Simulation summary

At the DFT-PBEsol level, erbium aluminate in No. 167 shows a cell volume per atom of 10.0 Å3/atom. At the PET-OMat-S (machine-learned potential) level, LaAu4Sn in P6/mmm shows a K_0 of 83 GPa. According to PET-OMat-S (machine-learned potential), AlBAs₂ in No. 115 has a cell volume per atom of 18.6 Å3/atom. According to MS0, TiCu₂Ga in No. 194 has a formation enthalpy of -0.31 eV atom⁻¹. At the DFT (r2SCAN) level, ordered Cd₀.₆Zn₀.₄Se₀.₄Te₀.₆ in No. 160 ((0001) biaxial strain, ε = -1.5%) shows a minimum optical phonon frequency ω_min at the Γ point (imaginary modes negative) of 23.55 cm⁻¹. According to DFT (LDA), HfNi₆Ga in No. 123 has a cell volume per atom of 11.3 Å3/atom. At the DFT-PBEsol level, FrCs3I4 in Cmmm shows a cell volume per atom of 56.5 Å3/atom. According to SevenNet-0 (machine-learned potential), BaCO3 in C2/m has a cell volume per atom of 16.3 Å3/atom. Measurements on BaCO3 (Pnma) find a volume of 15.22 Å³/atom (diffraction).